Simulation summary

Ni2SbZn in Fm-3m, on the lattice of MgNi2Sb; DFT (PBEsol); density of states within about 0.2 eV of the Fermi level 0.387 states/eV per atom; mean Fermi velocity 6.335 10⁵ m/s; largest spin moment on one atom 0.000 μB
Cu3Au-type GeMn3, +1% biaxial strain in the (001) plane; LAK; density of states within about 0.2 eV of the Fermi level 0.957 states/eV per atom; mean Fermi velocity 3.772 10⁵ m/s; spin polarisation near the Fermi level -61.81 %; largest spin moment on one atom 3.933 μB; energy relative to the unstrained cell 0.319 meV/atom; mean in-plane stress, positive in tension 0.398 GPa [measured: unstrained GeMn3 (Pm-3m): ordered moment = 0.87 μB (powder, for Mn, saturation magnetisation per Mn)]
Cu3Sn4 in C2/m, on the lattice of Au3Sn4; HSE06 hybrid DFT; density of states within about 0.2 eV of the Fermi level 0.426 states/eV per atom
Ti4InC2S in P-6m2; LDA (VWN); density of states within about 0.2 eV of the Fermi level 0.292 states/eV per atom
Ta2AlC MAX phase in P63/mmc; HSE03; density of states within about 0.2 eV of the Fermi level 0.304 states/eV per atom
Pd2Zn3 in P-3m1; rVV10; density of states within about 0.2 eV of the Fermi level 0.374 states/eV per atom
CdI4Ta in C2/m; r2SCAN meta-GGA; density of states within about 0.2 eV of the Fermi level 0.626 states/eV per atom
MoN3TiZr in Imm2; DFT (PBEsol); density of states within about 0.2 eV of the Fermi level 0.434 states/eV per atom; Drude plasma energy (mean over directions) 5.127 eV; resistivity times mean free path, ρλ (mean over directions) 9.288 10⁻¹⁶ Ω m²